Calculated properties

Calculations on Ni₃PdPt₂Fe₂ [Pmm2, no. 25] (-4.5% axial strain in the [001] direction) with GGA-PBEsol yield an atomic volume of 12.4 Å³ per atom.

With r²SCAN, we obtain for silicon carbide (SiC) [P6₃/mmc, no. 194] (10 GPa) an atomic volume of 8.0 Å³ per atom. In experiments on SiC (R3m) at ambient pressure, the volume is 10.34 Å³/atom (diffraction).

With PET-OMat-S (machine-learned potential), we obtain for CdB2CGe [Pmn21] an atomic volume of 14.2 Å³ per atom.

With DFT-LDA, we obtain for zirconium silicon sulfide (ZrSiS) [P4/nmm, no. 129] (6 GPa) an atomic volume of 15.6 Å³ per atom. In the lab, ZrSiS (P4/nmm) at ambient pressure shows a volume of 16.95 Å³/atom (diffraction).

Calculations on zincblende lithium chloride with r2SCAN+D4 yield an atomic volume of 20.1 Å³ per atom. As measured, LiCl (Fm-3m) has a volume of 17.00 Å³/atom (diffraction).

Calculations on PtHf₃ [P6₃/mmc, no. 194] (5 GPa) with SevenNet-0 (machine-learned potential) yield an atomic volume of 19.3 Å³ per atom.

Calculations on hexagonal molybdenum phosphide (+2.4% isotropic strain within the (0001) plane) with PET-MAD-S 1.6 (machine-learned potential) yield an atomic volume of 14.9 Å³ per atom. In experiments on unstrained MoP (P-6m2), the volume is 14.35 Å³/atom (diffraction).

Calculations on TaScP₂ [P-3m1, no. 164] with GGA-PBEsol yield an atomic volume of 17.0 Å³ per atom.

Calculations on Ni₃CoSi₈ [Pmmm, no. 47] (-0.75% isotropic strain within the (001) plane) with GGA-PBEsol yield an atomic volume of 12.7 Å³ per atom.

Calculations on TaHfSi₂ [Immm, no. 71] with GGA-PBEsol yield an atomic volume of 16.2 Å³ per atom.

Calculations on MoTaC₂ [P4/mmm, no. 123] with WC yield an atomic volume of 10.6 Å³ per atom.

Calculations on Zn₅S₄Te [I-4m2, no. 119] (+1% isotropic strain within the (001) plane) with Stillinger-Weber (force field) yield an atomic volume of 21.8 Å³ per atom.